Crystal  Space group  System  Functional  Remark  Result  experiment
ZrSnS4  P2/m, monoclinic  -  r²SCAN+rVV10  -  D_calc 4.042 g/cm3; average nearest-neighbor distance ⟨d_NN⟩ 2.556 Å; lattice parameter a 5.922 Å; cell parameter along the b axis 3.656 Å; unit cell dimension c 6.419 Å; angle between the a and c axes of the conventional cell 91.56 °  -
Cs2BiSbO4  P1, triclinic  -  DFT-PBEsol  -  D_calc 5.793 g/cm3; average nearest-neighbor distance ⟨d_NN⟩ 2.262 Å; lattice parameter a 7.012 Å; cell parameter along the b axis 9.526 Å; unit cell dimension c 9.913 Å  -
BeF2  P6222  -  DFT-PBEsol  -  D_calc 2.118 g/cm3; average nearest-neighbor distance ⟨d_NN⟩ 1.551 Å; lattice parameter a 4.884 Å; unit cell dimension c 5.351 Å; min. NN distance for Be 1.551 Å  a = 4.9, c = 5.38 Å (diffraction); BeF2 (amorphous): density 1.986 g/cm³ (298 K)
E-phase TiNiSi  -  -  DFT-PBEsol  -  D_calc 5.826 g/cm3; average nearest-neighbor distance ⟨d_NN⟩ 2.375 Å; lattice parameter a 6.091 Å; cell parameter along the b axis 3.624 Å; unit cell dimension c 6.953 Å; Ni-site bond length averaged over the 4 nearest neighbours 2.307 Å  a = 6.148, b = 3.67, c = 7.017 Å (diffraction, on the paper's own axes)
AgCrTe2  R3m, rhombohedral  -  DFT-PBEsol  -  D_calc 6.899 g/cm3; average nearest-neighbor distance ⟨d_NN⟩ 2.695 Å; lattice parameter a 4.037 Å; unit cell dimension c 21.24 Å; Te-site bond distance averaged over the first neighbor shell 2.748 Å  -
ordered Zn0.5Hg0.5S0.5Te0.5  R3m, rhombohedral  -  DFT-PBE  -  D_calc 6.279 g/cm3; average nearest-neighbor distance ⟨d_NN⟩ 2.493 Å; lattice parameter a 4.317 Å; unit cell dimension c 20.93 Å; Zn-site bond length averaged over the 4 nearest neighbours 2.579 Å  -
LiTl2InF6  Fm-3m, cubic  -1% uniaxial strain along [001]  DFT-PBE  -  D_calc 6.792 g/cm3; average nearest-neighbor distance ⟨d_NN⟩ 2.300 Å; shortest bond length from In to its first coordination sphere 2.118 Å; maximum first-shell bond length around indium 2.119 Å; average lateral strain 0.471 %  -
TiWRuNi  P4mm  -  DFT-PBE  -  D_calc 11.34 g/cm3; average nearest-neighbor distance ⟨d_NN⟩ 2.546 Å; lattice parameter a 3.139 Å; unit cell dimension c 5.820 Å; Ni-site bond length averaged over the 14 nearest neighbours 2.807 Å  -
CuTlSSe  Pmm2, orthorhombic  -  DFT-r2SCAN  -  D_calc 6.564 g/cm3; average nearest-neighbor distance ⟨d_NN⟩ 2.411 Å; lattice parameter a 4.083 Å; cell parameter along the b axis 4.098 Å; unit cell dimension c 5.730 Å; Tl-site bond length averaged over the 4 nearest neighbours 2.648 Å  -
HfSiSe  P4/nmm, tetragonal  -  DFT-PBEsol  -  D_calc 8.994 g/cm3; average nearest-neighbor distance ⟨d_NN⟩ 2.659 Å; lattice parameter a 3.574 Å; unit cell dimension c 8.256 Å; Se-site bond length averaged over the 5 nearest neighbours 2.783 Å  density 8.65 g/cm³ (tetragonal, X-ray density), a = 3.63, c = 8.32 Å
hcp Nb  -  -  DFT-PBE  -  D_calc 8.289 g/cm3; average nearest-neighbor distance ⟨d_NN⟩ 2.867 Å; lattice parameter a 2.867 Å; unit cell dimension c 5.228 Å; Nb-site bond length averaged over the 12 nearest neighbours 2.981 Å  Nb (Im-3m): density 8.57 g/cm³ (at STP)
ordered Sn0.1Si0.9  I-4m2, tetragonal  -  DFT-PBEsol  -  D_calc 2.897 g/cm3; average nearest-neighbor distance ⟨d_NN⟩ 2.383 Å; lattice parameter a 3.914 Å; unit cell dimension c 27.79 Å; Sn-site bond length averaged over the 4 nearest neighbours 2.536 Å  -
WAg  Pm-3m, cubic  -  DFT-r2SCAN  -  D_calc 14.87 g/cm3; average nearest-neighbor distance ⟨d_NN⟩ 2.766 Å; lattice parameter a 3.194 Å; W-site bond length averaged over the 8 nearest neighbours 2.766 Å  -
NbNiAl2  I-4m2, tetragonal  -  DFT-PBEsol  -  D_calc 5.926 g/cm3; average nearest-neighbor distance ⟨d_NN⟩ 2.668 Å; lattice parameter a 3.773 Å; unit cell dimension c 8.094 Å; Ni-site bond length averaged over the 12 nearest neighbours 2.733 Å  -
TiSSe  P-6m2, hexagonal  P-6m2 order with 50% unlike pairs  PBE+D3(BJ)  -  D_calc 4.489 g/cm3; average nearest-neighbor distance ⟨d_NN⟩ 2.480 Å; lattice parameter a 3.381 Å; unit cell dimension c 23.75 Å  -
cubic perovskite KZnF3  Pm-3m  -  DFT-PBE  -  D_calc 3.827 g/cm3; average nearest-neighbor distance ⟨d_NN⟩ 2.232 Å; lattice parameter a 4.122 Å; Zn-site bond length averaged over the 6 nearest neighbours 2.061 Å  density 4.024 g/cm³ (cubic perovskite, 295 K, X-ray density), a = 4.06 Å (E2_1 (perovskite type))
InAl2Sb3  P3m1, trigonal  -  DFT-r2SCAN  -  D_calc 4.716 g/cm3; average nearest-neighbor distance ⟨d_NN⟩ 2.703 Å; lattice parameter a 4.443 Å; unit cell dimension c 22.00 Å; Al-site bond length averaged over the 4 nearest neighbours 2.701 Å  -
VFeSb  F-43m  -  DFT-PBE  -  D_calc 7.819 g/cm3; average nearest-neighbor distance ⟨d_NN⟩ 2.507 Å; lattice parameter a 5.790 Å; V-site bond length averaged over the 4 nearest neighbours 2.507 Å  a = 5.83 Å (half-Heusler)
NbCu  R-3m, rhombohedral  -  DFT-PBEsol  -  D_calc 8.728 g/cm3; average nearest-neighbor distance ⟨d_NN⟩ 2.722 Å; lattice parameter a 2.722 Å; unit cell dimension c 13.91 Å; Nb-site bond length averaged over the 12 nearest neighbours 2.762 Å  -
Rb2WCl6  Fm-3m, cubic  -  DFT-PBE  -  D_calc 3.567 g/cm3; average nearest-neighbor distance ⟨d_NN⟩ 2.657 Å; W-site bond length averaged over the 6 nearest neighbours 2.386 Å  -
SbMnO3  I4mm, tetragonal  -  rev-vdW-DF2  -  D_calc 6.059 g/cm3; average nearest-neighbor distance ⟨d_NN⟩ 1.985 Å; lattice parameter a 5.161 Å; unit cell dimension c 9.246 Å; Mn-site bond length averaged over the 5 nearest neighbours 1.921 Å  -
CuZn3O4  Amm2, orthorhombic  -  DFT-PBE  -  D_calc 5.473 g/cm3; average nearest-neighbor distance ⟨d_NN⟩ 1.986 Å; lattice parameter a 3.248 Å; cell parameter along the b axis 6.515 Å; unit cell dimension c 9.283 Å; Cu-site bond length averaged over the 4 nearest neighbours 2.000 Å  -
cubic InP  F-43m, cubic  +1% biaxial strain in the (001) plane  DFT-PBEsol  -  D_calc 4.748 g/cm3; average nearest-neighbor distance ⟨d_NN⟩ 2.549 Å; shortest bond length from P to its first coordination sphere 2.549 Å; maximum first-shell bond length around phosphorus 2.549 Å; ε_zz (z normal to the (001) plane) -1.129 %  unstrained InP (F-43m): density 4.787 g/cm³ (300 K)
zinc-blende CdSe  -  -  DFT-PBEsol  doubtful  D_calc 5.667 g/cm3  density 5.66 g/cm³ (zinc blende)
beta-SiC  -  +0.5% biaxial strain in the (001) plane  DFT-PBEsol  -  D_calc 3.195 g/cm3; average nearest-neighbor distance ⟨d_NN⟩ 1.892 Å; shortest bond length from C to its first coordination sphere 1.892 Å; maximum first-shell bond length around carbon 1.892 Å; ε_zz (z normal to the (001) plane) -0.354 %  unstrained SiC (β, F-43m): density 3.2 g/cm³ (powder)
AgBSn  P6_3/mmc, hexagonal  -  DFT-PBEsol  -  D_calc 7.538 g/cm3; average nearest-neighbor distance ⟨d_NN⟩ 2.487 Å; lattice parameter a 3.851 Å; unit cell dimension c 8.143 Å; Sn-site bond length averaged over the 3 nearest neighbours 2.223 Å  -
Cd2SeTe  P-4m2  -  DFT-PBEsol  -  D_calc 5.798 g/cm3; average nearest-neighbor distance ⟨d_NN⟩ 2.688 Å; lattice parameter a 4.443 Å; unit cell dimension c 6.261 Å; Cd-site bond length averaged over the 4 nearest neighbours 2.719 Å  -
CoSi  P63/mmc  started as wurtzite  DFT-PBEsol  -  D_calc 5.018 g/cm3; average nearest-neighbor distance ⟨d_NN⟩ 2.220 Å; lattice parameter a 3.870 Å; unit cell dimension c 4.439 Å; min. NN distance for Co 2.220 Å  CoSi (cubic, P213): density 6.65 g/cm³
Li2TaOsO6  R3, rhombohedral  -  DFT-PBE  -  D_calc 7.540 g/cm3; average nearest-neighbor distance ⟨d_NN⟩ 1.975 Å; lattice parameter a 5.170 Å; unit cell dimension c 13.73 Å; Ta-site bond length averaged over the 6 nearest neighbours 1.997 Å  -
HfGe2SnO8  P-4m2  -  DFT-PBE  -  D_calc 7.176 g/cm3; average nearest-neighbor distance ⟨d_NN⟩ 1.947 Å; lattice parameter a 3.438 Å; unit cell dimension c 11.17 Å; Ge-site bond length averaged over the 4 nearest neighbours 1.915 Å  -
CdGePb2O4  I4mm, tetragonal  -  r²SCAN+rVV10  -  D_calc 7.893 g/cm3; average nearest-neighbor distance ⟨d_NN⟩ 2.193 Å; lattice parameter a 5.565 Å; unit cell dimension c 27.04 Å; Ge-site bond length averaged over the 4 nearest neighbours 2.111 Å  -
ordered Ta0.5Nb0.5Mo  C2/m, monoclinic  -  DFT-PBEsol  -  D_calc 11.85 g/cm3; average nearest-neighbor distance ⟨d_NN⟩ 2.742 Å; lattice parameter a 5.594 Å; cell parameter along the b axis 8.912 Å; unit cell dimension c 2.790 Å; angle between the a and c axes of the conventional cell 110.2 °  -